formula & symmetry & system & theory & remark & result & experiment \\
\hline
HgZnS2 & P63mc & +1.6% uniaxial strain along [11-20] & PBEsol & - & strain energy per atom 1.020 meV/atom; uniaxial normal stress (compression negative) 0.922 GPa & - \\
BaSrCdAs2 & No. 156 & lattice parameters set to BaSrZnAs2 values & r2SCAN & - & calculated energy band gap 0.37 eV & - \\
monoclinic HfO2 & - & - & SevenNet-0 (machine-learned potential) & - & volume 11.6 Å3/atom & volume 11.53 Å³/atom (diffraction) \\
InGa5SbAs5 & No. 156 & - & PBEsol & - & volume 24.6 Å3/atom & - \\
Au2AsPO8 & No. 5 & - & r2SCAN & doubtful: it includes the strain energy of another functional's geometry & formation energy per atom -1.14 eV per atom & - \\
GaSc3O6 & R3 & -1% biaxial strain in the (0001) plane & PBEsol & - & volume 10.9 Å3/atom & - \\
VF2 & No. 136 & +1% (001) biaxial strain, out-of-plane dimension fixed & HSE03 & - & total magnetic moment per atom 1.00 μB/atom & - \\
LuCoB4 & No. 55 & - & PBE & - & formation energy per atom -0.63 eV per atom & - \\
Cd5S3Se2 & No. 160 & +3% (0001) biaxial strain & HSEsol & - & calculated energy band gap 1.55 eV & - \\
CdZnO2 & No. 156 & +2.25% (0001) biaxial strain & LDA & - & min. optical phonon freq. at Γ (imag. as negative) 55.41 cm^-1 & - \\
Hg2SeTe & No. 160 & - & MACE-MPA-0 (machine-learned potential) & - & volume 34.1 Å3/atom & - \\
Lu3FeB7 & Cmcm & - & PBE & - & total magnetic moment per atom 0.00 μB/atom & - \\
hexagonal close-packed Tc & - & - & r2SCAN & - & DOS within ~0.2 eV of E_F 0.911 states/eV per atom; avg. Fermi velocity v_F 5.309 10⁵ m/s & - \\
Cd3Zn3STe5 & No. 156 & - & PBEsol+D3(BJ) & - & orientationally averaged effective hole mass (harmonic average) 0.232 m_0 & - \\
MgZnF4 & No. 113 & - & SevenNet-0+D3(BJ) (machine-learned potential) & - & arithmetic mean of the Voigt and Reuss shear moduli 39.98 GPa; VRH Young's modulus 105.7 GPa; elastic stiffness constant C11 125.2 GPa; elastic stiffness constant C12 89.80 GPa; elastic stiffness constant C13 73.32 GPa; elastic stiffness constant C33 172.0 GPa & - \\
ScBN2 & P3m1 & - & PET-OMAD-S (machine-learned potential) & - & volume 10.0 Å3/atom & - \\
MoC2 & No. 139 & - & PBE & - & volume 9.3 Å3/atom & - \\
RuRh2Co3 & No. 156 & - & PBE & - & lattice parameter a 2.650 Å; c-axis lattice parameter 12.45 Å; ρ 10.61 g/cm³; nearest-neighbor distance averaged over all atoms 2.529 Å & - \\
La2CdMoO6 & R-3 & -2% biaxial strain in the (0001) plane & PBEsol & - & lattice parameter a 5.800 Å; c-axis lattice parameter 13.83 Å; ρ 7.198 g/cm³; nearest-neighbor distance averaged over all atoms 2.087 Å; smallest first-neighbour distance of lanthanum 2.317 Å; longest La–neighbour distance in the first coordination sphere 2.317 Å & - \\
VGeSi & Fdd2 & -0.75% uniaxial strain along [100] & r2SCAN & - & lattice parameter a 4.605 Å; cell parameter along the b axis 8.501 Å; c-axis lattice parameter 8.231 Å; ρ 6.253 g/cm³; nearest-neighbor distance averaged over all atoms 2.499 Å; smallest first-neighbour distance of germanium 2.488 Å & - \\
Na2Hg & No. 140 & - & WC & doubtful & DOS within ~0.2 eV of E_F 0.420 states/eV per atom & - \\
rock-salt SiC & - & +3.6% uniaxial deformation along [111], cell otherwise fixed & GFN1-xTB (tight binding) & without LO-TO splitting & ω_max(Γ) 246 cm^-1 & unstrained SiC (3C (zinc blende), F-43m): highest zone-centre phonon 797.5 cm⁻¹ (292 K, FTIR reflectance) \\
cubic BaTiO3 & - & +1.2% (001) biaxial strain & PBEsol & - & calculated minimum vertical band gap 1.817 eV & unstrained BaTiO3 (Pm-3m): band gap 3.41 eV (thermal gap from high-temperature equilibrium conductivity (above 600 C), conductivity minimum vs PO2) \\
ZrPt3Si4 & No. 6 & +3% (001) biaxial strain, out-of-plane dimension fixed & PBEsol & - & nearest-neighbor distance averaged over all atoms 2.493 Å; smallest first-neighbour distance of platinum 2.419 Å; longest Pt–neighbour distance in the first coordination sphere 3.161 Å & - \\
hcp Ag & No. 194 & relaxed from hcp & GFN1-xTB (tight binding) & - & Debye characteristic temperature from elastic data 208.1 K & Ag (fcc, Fm-3m): Debye temperature 215 K \\
CuY2SnS6 & No. 187 & - & PBE & - & DOS within ~0.2 eV of E_F 0.372 states/eV per atom & - \\
InGa3Al2N6 & Cm & +2% uniaxial strain along [010], other dimensions held & PBEsol & - & orientationally averaged effective hole mass (harmonic average) 0.506 m_0; strain energy per atom 4.426 meV/atom; uniaxial normal stress (compression negative) 6.169 GPa & - \\
K3BrI2 & No. 123 & - & LDA & - & formation energy per atom -1.86 eV per atom & - \\
anatase TiO2 & - & +2.4% axial strain in the [001] direction & PET-MAD-S 1.6 (machine-learned potential) & - & strain energy per atom 2.172 meV/atom; uniaxial normal stress (compression negative) 2.578 GPa & - \\
PtSe2 & - & 2D form & PBEsol & - & IP 5.72 eV & - \\
Mg6ZnO7 & No. 166 & - & PBEsol & - & lattice parameter a 2.987 Å; c-axis lattice parameter 51.13 Å; ρ 4.076 g/cm³; nearest-neighbor distance averaged over all atoms 2.107 Å & - \\
Y2TaNbO8 & No. 5 & +1.5% uniaxial deformation along [001], cell otherwise fixed & PBEsol & - & nearest-neighbor distance averaged over all atoms 1.961 Å; smallest first-neighbour distance of oxygen 1.853 Å; longest O–neighbour distance in the first coordination sphere 1.942 Å & - \\